Simulation summary

According to r2SCAN+rVV10, L21 Rh<sub>2</sub>CuSn has a ΔE<sub>f</sub> of -0.39 eV atom⁻¹.
According to AM05, alpha-quartz-type GaAsO<sub>4</sub> in P3<sub>1</sub>21 has a bulk elastic modulus of 33 GPa.
According to r2SCAN+D3, rock-salt SrSe in Fm-3m has an ε(0) of 10.2. Experiment gives it a static permittivity of 8.5.
According to BLYP, orthorhombic InVO<sub>4</sub> has a bulk elastic modulus of 75 GPa. Measurements on it find a bulk modulus of 69 GPa (powder, synchrotron X-ray diffraction in a diamond-anvil cell).
According to DFT-PBE, marcasite-type RuP2 in Pnnm has a volume per atom of 14.7 Å3/atom. In experiments on it, the volume is 14.42 Å³/atom (diffraction).
At the HSE06+D3 level, Li<sub>2</sub>Mo<sub>2</sub>O<sub>5</sub>(SeO<sub>3</sub>)<sub>2</sub> in Pmn2<sub>1</sub> shows a ΔE<sub>f</sub> of -1.58 eV atom⁻¹.
At the PBE+D3 level, La3Ni in Pnma shows a magnetization M of 0.00 Bohr magnetons per atom.
At the r2SCAN+D3 level, Ba<sub>2</sub>YCu<sub>3</sub>O<sub>7</sub> in Pmmm shows a C33 of 177 GPa, a C44 of 60.2 GPa and a C66 of 99.8 GPa.
At the r2SCAN0 level, KY(TeO3)2 in Pnma shows a volume per atom of 17.4 Å3/atom. Experiment gives KY(TeO3)2 (Pnma) a volume of 17.39 Å³/atom (298 K, diffraction).
At the AM05 level, chalcopyrite CuGaTe2 in I-42d shows a bulk elastic modulus of 53 GPa. Measurements on it find a bulk modulus of 44 GPa (chalcopyrite).
According to DFT-r2SCAN, A15 V3Sn in Pm-3n has a spin magnetic moment of V of 1.53 μ_B.
According to DFT-PBE, monoclinic Cu<sub>2</sub>GeS<sub>3</sub> in Cc has a longitudinal wave velocity v<sub>l</sub> of 5.19 km s⁻¹, a transverse speed of sound of 2.79 km s⁻¹ and a Debye temperature (Θ<sub>D</sub>) of 344 K. When it is measured, the longitudinal speed of sound is 5.66 km/s (298 K, ultrasonic) and the Debye temperature is 254 K (300 K).
According to DFT-PBEsol, MgAl2O4 spinel in Fd-3m has a shear modulus (isotropic average) of 98.0 GPa, a polycrystalline Young's modulus E of 251 GPa, an isotropic transverse contraction ratio of 0.280, a C11 of 265 GPa, a C12 of 152 GPa and a C13 of 152 GPa. In experiments on it, the shear modulus is 104 GPa (spinel, ceramic, hot-pressed, theoretically dense), the Young's modulus is 275 GPa (spinel), the Poisson's ratio is 0.268 (cubic, polycrystal, 293 K, isotropic average from single-crystal data), the C11 is 279 GPa (spinel, single crystal, 298 K) and the C12 is 153.72 GPa (spinel, single crystal, 298 K).
According to r2SCAN+rVV10, U3Si in I4/mcm has an a of 5.940 angstrom and a unit-cell edge length c of 8.524 angstrom. In experiments on U3Si (I4/mcm), a = 6.033, c = 8.691 Å (tetragonal, X-ray diffraction).
According to r2SCAN0, FeV2O4 in Fd-3m has a spin magnetic moment of Fe of 3.41 μ_B and a spin magnetic moment of V of 1.57 μ_B. In experiments on it, the ordered moment is 0.85 μB (spinel, for V).
According to DFT-HSE06, GdPd<sub>3</sub> in Pm-3m has a ΔE<sub>f</sub> of -0.98 eV atom⁻¹. As measured, it has a formation enthalpy of -319 kJ/mol (powder, direct synthesis calorimetry).